Calculated properties

- tantalum niobium tungsten sulfide (TaNbW2S8) (space group P1, triclinic): vdW-DF2 (remark: doubtful: the average over energy may be far from the value at the Fermi level itself, and can even change the other way) density of states within about 0.4 eV of the Fermi level 0.413 states/eV per atom
- iron (Fe) (space group I4/mmm, tetragonal), -1.2% (110) biaxial strain: DFT-r2SCAN density of states within about 0.4 eV of the Fermi level 1.076 states/eV per atom, largest spin moment on one atom 2.510 μB [experiment: unstrained Fe (γ (fcc)): ordered moment = 0.7 μB (for Fe, precipitates in fcc copper, 1.5-4.6 K, neutron diffraction)]
- iron digermanide (FeGe2) (space group Fmmm, orthorhombic), -1% (110) biaxial strain: DFT-PBE (remark: doubtful: the run may have ended in a false, metastable or unconverged electronic or spin state) density of states within about 0.4 eV of the Fermi level 0.443 states/eV per atom, largest spin moment on one atom 1.279 μB [experiment: unstrained FeGe2 (I4/mcm): ordered moment = 1.2 μB (for Fe)]
- SnSi5C4Ge2 (space group P3m1, trigonal): DFT-r2SCAN density of states within about 0.4 eV of the Fermi level 0.148 states/eV per atom
- yttrium iron carbide (Y2Fe17C3) (space group R-3m, rhombohedral): DFT-r2SCAN density of states within about 0.4 eV of the Fermi level 0.539 states/eV per atom, spin polarisation near the Fermi level -5.20 %, largest spin moment on one atom 2.818 μB
- niobium tungsten molybdenum sulfide (NbWMo2S8) (space group P-6m2, hexagonal), 0.5 GPa: PBE+D3(BJ) density of states within about 0.4 eV of the Fermi level 0.187 states/eV per atom
- monoclinic Ni4B3, -2% (100) biaxial strain: DFT-PBE density of states within about 0.4 eV of the Fermi level 0.448 states/eV per atom, energy relative to the unstrained cell 7.820 meV/atom, mean in-plane stress, positive in tension -7.602 GPa
- tantalum digermanide (TaGe2) (space group Pnma, orthorhombic), keeping the MoGe2 lattice: PW91 density of states within about 0.4 eV of the Fermi level 0.457 states/eV per atom